Simulation summary

HSE predicts that Ba$_{2}$Bi$_{2}$O$_{5}$ [P2$_{1}$/c] has a lowest zone-center optical phonon frequency (negative if imaginary) of 41.02 cm⁻¹.
HSE gives D022 VPt$_{3}$ (+1.5% [110] uniaxial strain) a calculated bandgap of 0.00 eV.
SG4 predicts that Y$_{3}$ScO [Pm$\bar{3}$m] has a near-Fermi-level density of states (DOS, window half-width ≈ 0.2 eV) of 1.195 states/eV per atom, a G$_{Hill}$ of 28.76 GPa, an aggregate Young's modulus Y (VRH) of 75.85 GPa, a stiffness matrix element C11 of 85.11 GPa, a stiffness matrix element C12 of 62.09 GPa and a stiffness matrix element C44 of 52.14 GPa.
PBEsol+DMFT predicts that antiperovskite Mn3InN [Pm-3m] has a largest long-lived d-shell local moment in the paramagnetic state of 3.169 μB and a max. instantaneous d moment of 3.419 μB.
r²SCAN predicts that Ni3N [P6322] has a length of lattice vector a of 4.573 Å, a c of 4.240 Å, a calculated density of 8.221 g/cm^3, a nearest-neighbor distance averaged over all atoms of 1.865 Å, a d$_{min}$(Ni–first shell) of 1.865 Å and a maximum distance from Ni to its first-shell neighbors of 1.865 Å. As measured, it has a = 4.622, c = 4.306 Å. As measured, Ni3N (hexagonal, P6322) has a density of 7.66 g/cm³.
HSE gives KTl$_{2}$AlF$_{6}$ [Fm$\bar{3}$m] a formation energy from the elements of -2.84 eV atom⁻¹.
rVV10 predicts that ZrSe3 [P21/m] (+2% uniaxial strain along [010]) has an average volume per atom of 25.0 Å^3/atom. Experimentally, unstrained ZrSe3 (P21/m) has a volume of 23.89 Å³/atom (diffraction).
BEEF-vdW predicts that In$_{3}$BN$_{2}$P$_{2}$ [P$\bar{4}$m2] has a near-Fermi-level density of states (DOS, window half-width ≈ 0.2 eV) of 0.118 states/eV per atom.
SG4 predicts that CsScBiH [P3m1] (remark: without LO-TO splitting) has a highest optical phonon frequency at Γ of 1333 cm⁻¹.
DFT-LDA predicts that Zr2CP [P4/mmm] has a near-Fermi-level density of states (DOS, window half-width ≈ 0.4 eV) of 0.333 states/eV per atom.
MACE-MPA-0 (machine-learned potential) predicts that ZrPtAg [I4mm] has a lowest zone-center optical phonon frequency (negative if imaginary) of 109.1 cm⁻¹.
r²SCAN gives TlAlPAs [Cm] a reciprocal of the direction-averaged inverse hole effective mass of 0.141 m₀.
PBEsol+DMFT predicts that BaCoAsO$_{6}$ [P312] (at the lattice parameters of BaRhAsO$_{6}$) has a largest long-lived d-shell local moment in the paramagnetic state of 1.946 μB and a max. instantaneous d moment of 2.316 μB.
HSE predicts that TiPtNiZn [I$\bar{4}$m2] (-2.25% [100] uniaxial strain) has a total energy per atom referenced to zero strain of 1.583 meV/atom and a uniaxial stress σ (positive in tension) of -1.757 GPa.
WC gives Na2Li2BaP2 [R-3m] a formation energy from the elements of -0.73 eV atom⁻¹.
r²SCAN predicts that RbNaMgSe2 [I-4m2] has an electron band mass of 0.25 m₀.
r²SCAN gives CaCu$_{4}$Tl [F$\bar{4}$3m] a lowest zone-center optical phonon frequency (negative if imaginary) of 87.23 cm⁻¹.
r²SCAN predicts that SiSe$_{2}$ [Fdd2] (at the lattice parameters of GeSe$_{2}$) has a calculated minimum direct band gap of 2.455 eV.
HSE gives AgCu$_{2}$Al [Pmm2] a near-Fermi-level density of states (DOS, window half-width ≈ 0.2 eV) of 0.231 states/eV per atom and a mean magnitude of the group velocity on the Fermi surface of 11.97 10⁵ m/s.
GGA-PBEsol gives In$_{2}$Ga$_{4}$N$_{3}$Sb$_{3}$ [P3m1] (remark: without LO-TO splitting) a highest optical phonon frequency at Γ of 588 cm⁻¹.
vdW-DF-cx gives HfZrPtTe$_{5}$S [Cm] (remark: doubtful: the gap is so narrow that the bands may be crossed or inverted) a calculated bandgap of 0.02 eV.
PBEsol+D3(BJ) gives Ca2C3 [Pnnm] a reciprocal of the direction-averaged inverse hole effective mass of 1.342 m₀.
PET-OMat-S (machine-learned potential) gives Gd$_{2}$Ni$_{2}$GeSi [P$\bar{6}$m2] a formation energy from the elements of -0.75 eV atom⁻¹.
HSE gives Sc$_{2}$Cu$_{3}$RhSi$_{4}$ [C222] a near-Fermi-level density of states (DOS, window half-width ≈ 0.4 eV) of 0.329 states/eV per atom, a highest phonon frequency at q = 0 for the cell used in the calculation of 505.4 cm⁻¹ and a ΔE$_{mix}$ vs. I4/mmm ScRh$_{2}$Si$_{2}$ and I4/mmm ScCu$_{2}$Si$_{2}$ of 31.81 meV/atom.
GGA-PBEsol predicts that Cs2ScAlTe4 [C2] has a lowest zone-center optical phonon frequency (negative if imaginary) of 26.21 cm⁻¹, a mean high-frequency relative permittivity of 5.089 and a direction-averaged n(0) of 2.256.
AM05 predicts that LaSF [P6$_{3}$/mmc] has a formation energy from the elements of -3.12 eV atom⁻¹.
GGA-PBEsol predicts that LaScV2O8 [I-4m2] has a B$_{0}$ of 128 GPa.
GGA-PBEsol gives CsCuC$_{2}$ [P4$_{2}$/mmc] (+1.5% [110] uniaxial strain) a total energy per atom referenced to zero strain of 0.081 meV/atom and a uniaxial stress σ (positive in tension) of 0.061 GPa.
r²SCAN+D3(BJ) predicts that Ti$_{3}$Sn$_{2}$S$_{5}$Se$_{5}$ [P3m1] (at a pressure of 4 GPa) has a lowest zone-center optical phonon frequency (negative if imaginary) of 22.42 cm⁻¹.
r²SCAN+SOC gives BaPdZn$_{2}$ [R$\bar{3}$m] ((0001) biaxial strain, ε$_{∥}$ = +3.6%, ε$_{⊥}$ = 0) a near-Fermi-level density of states (DOS, window half-width ≈ 0.2 eV) of 0.530 states/eV per atom, a mean magnitude of the group velocity on the Fermi surface of 5.460 10⁵ m/s, a total energy per atom referenced to zero strain of 28.90 meV/atom and a direction-averaged in-plane stress σ$_{ip}$ (positive for tension) of 4.955 GPa.
LAK predicts that Mg$_{2}$NiPd$_{3}$Al$_{2}$ [I4mm] has a near-Fermi-level density of states (DOS, window half-width ≈ 0.4 eV) of 0.391 states/eV per atom.
GGA-PBEsol predicts that InGaAsSb [R3m] has a near-Fermi-level density of states (DOS, window half-width ≈ 0.2 eV) of 0.060 states/eV per atom.